Computed values

[r2SCAN meta-GGA] BaGe₃Te₄ in Pm, -0.75% biaxial strain in the (100) plane: d_max from Ba to its first coordination shell = 3.650 Å, lattice strain perpendicular to the (100) planes = 1.295 %
[AM05] Ca₂Co₂Cu in Immm: DOS near EF (about ±0.2 eV) = 0.942 states/eV per atom, near-EF spin polarization = -46.81 %, maximum atom-resolved spin moment = 0.998 μB
[LC-ωPBE] SrCd₂Cl₆ in C2/m: calculated bandgap = 10.05 eV
[HSE06+D3] C₆F₄I₂ in P2₁/c, -1% biaxial strain in the (001) plane: calculated bandgap = 4.05 eV
[PET-OMat-S (machine-learned potential)] LuFeZn₄ in F4̄3m: E_f = -0.14 eV/atom
[MVS] Ni₃AuSn₂ in P6₃/mmc, +0.75% biaxial strain in the (0001) plane: DOS near EF (about ±0.4 eV) = 0.514 states/eV per atom
[WC] Fe₁₄AlSn in Cmmm: DOS near EF (about ±0.4 eV) = 0.997 states/eV per atom, near-EF spin polarization = 2.01 %, maximum atom-resolved spin moment = 2.246 μB
[OFR2] La₂Pt₂Pd₄B in I4/mmm, -1% biaxial strain in the (001) plane: DOS near EF (about ±0.2 eV) = 0.412 states/eV per atom
[DFT (PBEsol)] MgLa₂N in P6₃/mmc (remark: doubtful): DOS near EF (about ±0.2 eV) = 0.851 states/eV per atom
[HSE06 hybrid DFT] MnSe in P3̄m1, +1% biaxial strain in the (0001) plane: calculated bandgap = 2.75 eV; vs observed: unstrained MnSe (NaCl type, Fm-3m): band gap 2.5 eV
[DFT-LDA] AgCu₈ in I4/mmm (remark: doubtful: it includes the strain energy of another functional's geometry): E_f = 0.07 eV/atom
[PET-OMat-S (machine-learned potential)] Na₂CrO₄ in R3̄, +1% biaxial strain in the (0001) plane: mean atomic volume = 16.8 Å³/atom; vs observed: unstrained Na2CrO4 (Cmcm): volume 13.84 Å³/atom (diffraction)
[HSE06+D3] C18H10F6 in P-1, at 4 GPa: mean atomic volume = 8.6 Å³/atom; vs observed: C18H10F6 (P-1) at ambient pressure: volume 10.45 Å³/atom (183 K, diffraction)
[DFT (PBEsol)] BaOsFeO₆ in P3̄1m: DOS near EF (about ±0.4 eV) = 0.440 states/eV per atom, near-EF spin polarization = -28.73 %, maximum atom-resolved spin moment = 2.168 μB, energy relative to the P312 ordering = 87.32 meV/atom
[WC] WMoS₃Se, two-dimensional (2D) nanosheet, +2% uniaxial strain in its plane, at right angles to a shortest lattice vector, other dimensions held (remark: doubtful): electron affinity χ = 4.38 eV
[SevenNet-0 (machine-learned potential)] Pt3Rh2Al in Cmmm: mean atomic volume = 14.8 Å³/atom
[r2SCAN meta-GGA] SnGe₂C₂ in Imm2: DOS near EF (about ±0.2 eV) = 0.122 states/eV per atom
[DFT (PBEsol)] CrN in I4/mmm: mean atomic volume = 8.5 Å³/atom; vs observed: CrN (Fm-3m): volume 8.92 Å³/atom (diffraction)
[HSE06 hybrid DFT] Ga4Al3N7 in R3m: calculated bandgap = 3.09 eV
[SCAN] Au₃Hg₂In₃Se₈ in P4̄ (remark: doubtful: it includes the strain energy of another functional's geometry): E_f = -0.29 eV/atom
[PBEsol+DMFT] Nb₂CoAl₃ in Cmmm: maximum PM-phase persistent d-shell moment = 0.624 μB, largest instantaneous d-shell magnetic moment = 1.728 μB, mass enhancement m*/m = 1.641
[HSE06 hybrid DFT] CuTiO₃ in Pnma: maximum atom-resolved spin moment = 0.753 μB
[r²SCAN+rVV10] FeS₆F₂ in P1̄, spins alternating (010) planes: mass density = 2.880 g/cc, mean nearest-neighbor separation = 1.999 Å
[DFT (PBEsol)] Sn5Pb2Si3 in Imm2, -0.5% biaxial strain in the (001) plane: DOS near EF (about ±0.2 eV) = 0.169 states/eV per atom, ΔE vs. the undeformed cell = 0.324 meV/atom, average in-plane stress (tensile positive) = -0.308 GPa